First-principles data

Au2Al [Cmc21]
functional: r²SCAN
volume per atom: 16.8 Å³/atom

Mn4Fe2PbSi [P-4m2]
functional: PET-OMat-S (machine-learned potential)
volume per atom: 12.6 Å³/atom

CaMg3 [P63/mmc]
functional: r²SCAN
volume per atom: 26.9 Å³/atom

H4NF [P-43m]
functional: r²SCAN
volume per atom: 5.7 Å³/atom
measured: H4NF (P63mc): volume 10.17 Å³/atom (diffraction)

ringwoodite (Mg2SiO4)
functional: rigid-ion Morse (force field)
volume per atom: 9.7 Å³/atom
measured: volume 9.36 Å³/atom (diffraction)

melilite-type Sr2ZnGe2OS6
functional: HSE
volume per atom: 23.2 Å³/atom
measured: volume 22.92 Å³/atom (293 K, diffraction)

Sc4GaAlN2 [P-6m2]
functional: r²SCAN
volume per atom: 15.9 Å³/atom

Sc4Au3In [R-3m]
functional: PET-MAD-S 1.6 (machine-learned potential)
volume per atom: 20.1 Å³/atom

Nb3AsP2 [Fdd2]
functional: PET-OMat-S (machine-learned potential)
volume per atom: 16.7 Å³/atom

Rh5Pd [P4/mmm]
functional: GGA-PBEsol
volume per atom: 13.7 Å³/atom

Co2Ga2Ge [P-3m1]
functional: r²SCAN
volume per atom: 13.3 Å³/atom

Zr2SSe3 [Pmn21]
functional: rVV10
volume per atom: 25.7 Å³/atom

Ba2PoMnO6 [Fm-3m]
functional: r²SCAN
remark: not the ground state
volume per atom: 14.1 Å³/atom

MgZnO2 [Pmc21]
functional: GGA-PBEsol
volume per atom: 11.9 Å³/atom

Pd2Au3CuSn6 [C2/m]
functional: GGA-PBEsol
volume per atom: 20.7 Å³/atom

Nb5Al3 [I4/mcm]
functional: r2SCAN+D3(BJ)-ATM
volume per atom: 17.0 Å³/atom